[r2SCAN] Mo2O8Zr [C2/c], -1.6% uniaxial strain along [010]: lattice constant a = 11.57 angstrom, unit-cell edge length b = 7.793 angstrom, c-axis lattice parameter = 7.483 angstrom, crystal density = 4.785 g/cc, mean distance to the closest neighbouring atom = 1.827 angstrom, shortest center-to-vertex distance in the Mo coordination polyhedron = 1.683 angstrom [measured: Mo2O8Zr (C2/c): a = 11.424, b = 7.93, c = 7.461 Å (single crystal, 293 K, single-crystal X-ray diffraction, on the paper's own axes); unstrained Mo2O8Zr (monoclinic, C2/c): density = 4.771 g/cm³ (powder, X-ray density, X-ray diffraction)]
[r²SCAN+D3(BJ)] Zr2TiSSe5 [Cm], at 1 GPa: lattice constant a = 13.55 angstrom, unit-cell edge length b = 3.673 angstrom, c-axis lattice parameter = 8.693 angstrom, crystal density = 5.227 g/cc, mean distance to the closest neighbouring atom = 2.569 angstrom, shortest center-to-vertex distance in the S coordination polyhedron = 2.425 angstrom
[HSE06] ordered Cd0.2Zn0.8O [R3m], +1% biaxial strain in the (0001) plane: lattice constant a = 3.324 angstrom, c-axis lattice parameter = 40.36 angstrom, crystal density = 5.854 g/cc, mean distance to the closest neighbouring atom = 1.991 angstrom, shortest center-to-vertex distance in the O coordination polyhedron = 1.958 angstrom, maximum first-shell bond length around oxygen = 2.210 angstrom
[r2SCAN] Ti2W2CN [I-4m2]: lattice constant a = 4.227 angstrom, c-axis lattice parameter = 8.343 angstrom, crystal density = 10.90 g/cc, mean distance to the closest neighbouring atom = 2.067 angstrom
[r2SCAN] AgAlZr [P-6m2], +0.75% uniaxial strain along [0001]: lattice constant a = 4.492 angstrom, c-axis lattice parameter = 3.210 angstrom, crystal density = 6.692 g/cc, mean distance to the closest neighbouring atom = 2.746 angstrom, shortest center-to-vertex distance in the Ag coordination polyhedron = 2.594 angstrom, maximum first-shell bond length around silver = 2.594 angstrom
[r2SCAN] Cu2NiSn2 [P-6m2]: lattice constant a = 4.289 angstrom, c-axis lattice parameter = 5.091 angstrom, crystal density = 8.667 g/cc, mean distance to the closest neighbouring atom = 2.507 angstrom, shortest center-to-vertex distance in the Cu coordination polyhedron = 2.518 angstrom, maximum first-shell bond length around copper = 2.790 angstrom
[r2SCAN] ordered CuGa0.5Al0.5O2 [P-6m2]: lattice constant a = 2.905 angstrom, c-axis lattice parameter = 22.75 angstrom, crystal density = 5.748 g/cc, mean distance to the closest neighbouring atom = 1.878 angstrom
[r2SCAN] Al2AsBi3GaIn [Pm], at 1 GPa: lattice constant a = 7.649 angstrom, unit-cell edge length b = 4.400 angstrom, c-axis lattice parameter = 7.677 angstrom, crystal density = 6.407 g/cc, mean distance to the closest neighbouring atom = 2.622 angstrom, shortest center-to-vertex distance in the As coordination polyhedron = 2.512 angstrom
[r2SCAN] OTi6 [P-31m], +2% biaxial strain in the (11-20) plane: lattice constant a = 5.159 angstrom, c-axis lattice parameter = 4.821 angstrom, crystal density = 4.619 g/cc, mean distance to the closest neighbouring atom = 2.099 angstrom, shortest center-to-vertex distance in the Ti coordination polyhedron = 2.080 angstrom, maximum first-shell bond length around titanium = 2.113 angstrom [measured: unstrained OTi6 (P-31m): a = 5.13, c = 4.74 Å (diffraction)]
[r2SCAN] B2GaO6Sr [R-3], -0.5% biaxial strain in the (0001) plane: lattice constant a = 4.832 angstrom, c-axis lattice parameter = 16.75 angstrom, crystal density = 4.044 g/cc, mean distance to the closest neighbouring atom = 1.543 angstrom, shortest center-to-vertex distance in the Ga coordination polyhedron = 1.971 angstrom, maximum first-shell bond length around gallium = 1.971 angstrom
[r2SCAN] GaP: lattice constant a = 5.451 angstrom, crystal density = 4.129 g/cc, mean distance to the closest neighbouring atom = 2.361 angstrom, mean P–neighbor distance (4 nearest neighbors) = 2.361 angstrom [measured: a = 5.451 Å (zincblende, 300 K), density = 4.13 g/cm³ (theoretical density)]
[r2SCAN] Ir5Re [Cmmm], +3% biaxial strain in the (001) plane: lattice constant a = 3.965 angstrom, unit-cell edge length b = 11.86 angstrom, c-axis lattice parameter = 3.769 angstrom, crystal density = 21.49 g/cc, mean distance to the closest neighbouring atom = 2.693 angstrom, shortest center-to-vertex distance in the Ir coordination polyhedron = 2.670 angstrom
[r2SCAN] Mg3Se7Zn4 [R3m]: lattice constant a = 4.083 angstrom, c-axis lattice parameter = 70.38 angstrom, crystal density = 4.350 g/cc, mean distance to the closest neighbouring atom = 2.485 angstrom
[HSE06] ordered In0.5Al0.5P0.25As0.75 [Pmm2]: lattice constant a = 4.130 angstrom, unit-cell edge length b = 8.238 angstrom, c-axis lattice parameter = 5.839 angstrom, crystal density = 4.508 g/cc, mean distance to the closest neighbouring atom = 2.474 angstrom, mean As–neighbor distance (4 nearest neighbors) = 2.546 angstrom
[HSE06] NaAgHgGeSSe3 [P1], -2% biaxial strain in the (010) plane: lattice constant a = 5.673 angstrom, unit-cell edge length b = 5.919 angstrom, c-axis lattice parameter = 7.358 angstrom, crystal density = 5.296 g/cc, mean distance to the closest neighbouring atom = 2.425 angstrom, shortest center-to-vertex distance in the S coordination polyhedron = 2.218 angstrom
[r2SCAN] Be4Si3CN8 [C2], -1.2% uniaxial strain along [001]: lattice constant a = 8.713 angstrom, unit-cell edge length b = 6.750 angstrom, c-axis lattice parameter = 5.535 angstrom, crystal density = 3.166 g/cc, mean distance to the closest neighbouring atom = 1.629 angstrom, shortest center-to-vertex distance in the Be coordination polyhedron = 1.624 angstrom
[r2SCAN] AsCa2NaO [P4/mmm]: lattice constant a = 4.678 angstrom, c-axis lattice parameter = 4.441 angstrom, crystal density = 3.316 g/cc, mean distance to the closest neighbouring atom = 2.469 angstrom
[PBEsol] ordered Hf0.25Zr0.75 [Pmm2]: lattice constant a = 3.181 angstrom, unit-cell edge length b = 5.084 angstrom, c-axis lattice parameter = 5.505 angstrom, crystal density = 8.434 g/cc, mean distance to the closest neighbouring atom = 3.134 angstrom
[PBEsol] O2Te [C2], at 4.5 GPa: lattice constant a = 6.854 angstrom, unit-cell edge length b = 4.486 angstrom, c-axis lattice parameter = 5.263 angstrom, crystal density = 6.564 g/cc, mean distance to the closest neighbouring atom = 1.949 angstrom, shortest center-to-vertex distance in the O coordination polyhedron = 1.931 angstrom [measured: O2Te (paratellurite, P43212) at ambient pressure: density = 6.018 g/cm³ (X-ray)]
[r2SCAN] ordered In0.6Al0.4As0.2Sb0.8 [R3m], at 2 GPa: lattice constant a = 4.412 angstrom, c-axis lattice parameter = 53.95 angstrom, crystal density = 5.260 g/cc, mean distance to the closest neighbouring atom = 2.642 angstrom, shortest center-to-vertex distance in the Al coordination polyhedron = 2.435 angstrom, maximum first-shell bond length around aluminum = 2.676 angstrom
[r2SCAN] AlN [P42/mnm], at 3 GPa: lattice constant a = 5.252 angstrom, c-axis lattice parameter = 3.088 angstrom, crystal density = 3.196 g/cc, mean distance to the closest neighbouring atom = 1.853 angstrom, shortest center-to-vertex distance in the Al coordination polyhedron = 1.853 angstrom, maximum first-shell bond length around aluminum = 1.902 angstrom [measured: AlN (2H, P63mc) at ambient pressure: density = 3.26 g/cm³]
[PBEsol] Ge3Sn2S3Se2 [R3m], at 2 GPa: lattice constant a = 3.898 angstrom, c-axis lattice parameter = 48.49 angstrom, crystal density = 5.539 g/cc, mean distance to the closest neighbouring atom = 2.698 angstrom, average distance from the Ge site to its 6 nearest neighbors = 2.710 angstrom
[r2SCAN] Ru2V3W [P4/mmm]: lattice constant a = 3.012 angstrom, c-axis lattice parameter = 9.067 angstrom, crystal density = 10.88 g/cc, mean distance to the closest neighbouring atom = 2.601 angstrom
[HSE06+D3] Br3I [P-1], at 3 GPa: lattice constant a = 5.425 angstrom, unit-cell edge length b = 5.799 angstrom, c-axis lattice parameter = 8.393 angstrom, crystal density = 5.045 g/cc, mean distance to the closest neighbouring atom = 2.587 angstrom, shortest center-to-vertex distance in the Br coordination polyhedron = 2.496 angstrom
[r2SCAN] CoLu2MgO6 [R-3]: lattice constant a = 5.372 angstrom, c-axis lattice parameter = 12.58 angstrom, crystal density = 8.385 g/cc, mean distance to the closest neighbouring atom = 1.941 angstrom
[r²SCAN+D3(BJ)] ordered ZrI0.5Cl0.5Br2 [Pm]: lattice constant a = 6.771 angstrom, unit-cell edge length b = 6.274 angstrom, c-axis lattice parameter = 6.870 angstrom, crystal density = 4.268 g/cc, mean distance to the closest neighbouring atom = 2.674 angstrom, angle β between the conventional lattice vectors a and c = 117.6 degrees
[r²SCAN+D3(BJ)] Cl2Sr2Te [P-3m1]: lattice constant a = 4.779 angstrom, c-axis lattice parameter = 7.996 angstrom, crystal density = 3.924 g/cc, mean distance to the closest neighbouring atom = 3.039 angstrom, mean Cl–neighbor distance (3 nearest neighbors) = 2.959 angstrom
[rVV10] HHgI [P1]: lattice constant a = 4.377 angstrom, unit-cell edge length b = 4.382 angstrom, c-axis lattice parameter = 10.84 angstrom, crystal density = 6.055 g/cc, mean distance to the closest neighbouring atom = 2.154 angstrom
[r2SCAN] NaRhO2 [R3m]: lattice constant a = 3.093 angstrom, c-axis lattice parameter = 15.98 angstrom, crystal density = 5.939 g/cc, mean distance to the closest neighbouring atom = 2.141 angstrom
[r2SCAN] IrNiPt2Ta2Zn2 [C222], +0.8% biaxial strain in the (001) plane: lattice constant a = 5.669 angstrom, unit-cell edge length b = 7.450 angstrom, c-axis lattice parameter = 5.590 angstrom, crystal density = 15.95 g/cc, mean distance to the closest neighbouring atom = 2.709 angstrom, shortest center-to-vertex distance in the Pt coordination polyhedron = 2.699 angstrom
[r2SCAN] RbScO2 [P63/mmc], -1% uniaxial strain along [1-100]: lattice constant a = 3.228 angstrom, c-axis lattice parameter = 12.80 angstrom, crystal density = 4.639 g/cc, mean distance to the closest neighbouring atom = 2.317 angstrom, shortest center-to-vertex distance in the O coordination polyhedron = 2.148 angstrom, maximum first-shell bond length around oxygen = 2.163 angstrom [measured: unstrained RbScO2 (β, P63/mmc): a = 3.25, c = 12.79 Å (X-ray diffraction)]
[HSE06] Li2TlSbBr6 [R-3]: lattice constant a = 6.956 angstrom, c-axis lattice parameter = 24.07 angstrom, crystal density = 4.048 g/cc, mean distance to the closest neighbouring atom = 2.802 angstrom